First-principles data

MgAg3 (P63/mmc) was studied in PET-OMat-S (machine-learned potential), where its mean atomic volume equals 18 Å³ per atom. Experiment gives MgAg3 (Pm-3m) a volume of 17.34 Å³/atom (diffraction).

The Cu_Pd defect in tetragonal Al₆CaPd (#123) (1 in 4) was studied in optB88-vdW (remark: doubtful: it includes the strain energy of another functional's geometry), where its ΔE_sub equals 1.4 eV.

Within PBEsol+DMFT, Fe2PtPd (P4/mmm) is found to have a largest paramagnetic-state d-shell local moment at long times of 2.750 Bohr magnetons and a maximum equal-time d-shell moment of 2.908 Bohr magnetons.

Within DFT (PBEsol), the Cu_Ni defect (site 3 of 3) in orthorhombic CoNi₆Pd (#65) (1 in 24) is found to have a ΔE_sub of 0.2 eV.

The I_Te defect (site 1 of 2) in monoclinic Cu₂MgSSiTe₃ (#8) (1 in 12) was studied in DFT-LDA (remark: doubtful: the moment doesn't fit the electron count, so bands are partly filled on this k-mesh), where its M_tot per cell equals 0.671 Bohr magnetons and its maximum spin magnetic moment on a single atom equals 0.334 Bohr magnetons.

Within r2SCAN meta-GGA, a (100)-oriented orthorhombic ordered Cd₀.₆Zn₀.₄Se₀.₄Te₀.₆ surface (#44) (4.3 Å film) is found to have a CBM depth below vacuum of 3.4 eV.

Within HISS, hexagonal ordered Sc₂Ga₀.₅Al₀.₅N (#187) is found to have a density of states N(E) averaged over approximately E_F ± 0.2 eV of 0.424 states/eV per atom.

A neutral In vacancy in CeCu2In (Fm-3m) (32-atom cell, from the pure elements) was studied in SevenNet-0 (machine-learned potential), where its formation energy E_f equals 2.2 eV.

Within DFT (PBEsol), a (0001) film of Fe₂Ru₂V₃ (about 12 Å thick (on the ordered crystal's own axes), with Cu for the outermost Fe) is found to have a vacuum work function of 4.4 eV.

Within DFT (PBEsol), the Te_I defect (site 1 of 2) in triclinic Br₂CuFeI₂ (#1) (1 in 8) is found to have a M_tot per cell of 1 Bohr magnetons and a maximum spin magnetic moment on a single atom of 3.464 Bohr magnetons.

monoclinic HgMgTe₃Zn (#8) was studied in DD-RSH-CAM, where its calculated maximum bandgap in the neighbourhood of the Fermi energy equals 1.900 eV and its calculated energy gap between occupied and unoccupied states equals 1.900 eV.

Within DFT (PBEsol), NiWO4 (P21/c) (remark: without LO-TO splitting) is found to have a highest-frequency Γ mode without LO–TO splitting of 873 cm⁻¹. Experiment gives NiWO4 (wolframite, monoclinic, P2/c) a highest zone-centre phonon of 891 cm⁻¹ (powder, Raman).

Within r2SCAN meta-GGA, the neutral Hᵢ defect in trigonal Bi₂O₆Sr (#162) (27-atom cell, from the pure elements) is found to have a formation energy E_f of -0.7 eV.

a (010)-oriented monoclinic ordered In₀.₅Al₀.₅P₀.₅Sb₀.₅ surface (#11) (9.9 Å film) was studied in r2SCAN meta-GGA, where its calculated E_g equals 0.0 eV.

hexagonal HIOSr (#186) was studied in HSE06 hybrid DFT, where its lattice parameter a equals 4.274 angstrom and its lattice constant c equals 11.59 angstrom.

The (010) surface of MnPt5 (Cmmm) (11.7 Å film) was studied in HSE06 hybrid DFT, where its magnetization M equals 1.0 μB/atom.